First-principles data

Task: estimate the r2SCAN, with independent particles result for LiSc4Se5S (space group C2/m).
Answer: thin-film extinction coefficient (k) at λ = 365 nm 1.51 and n_film(365 nm) 3.05

Q: What does r2SCAN+rVV10 give for the In2Ga(101) surface (space group C2/m)?
A: The surface formation energy is 0.48 J m⁻².

Q: What does r2SCAN give for hcp praseodymium (space group P63/mmc)?
A: The atomic volume is 37.0 A^3/atom.
As measured, it has a volume of 34.51 Å³/atom (diffraction).

Q: What does at 0 K, r2SCAN+rVV10 give for Hf2Se3S3 (space group Pm)?
A: The max. clamped EO coefficient rij is 5.01 pm/V, the largest product of refractive index cubed and clamped Pockels coefficient is 123.2 pm/V and the maximum clamped electro-optic figure of merit n³r/ε (ε along the field) is 12.46 pm/V.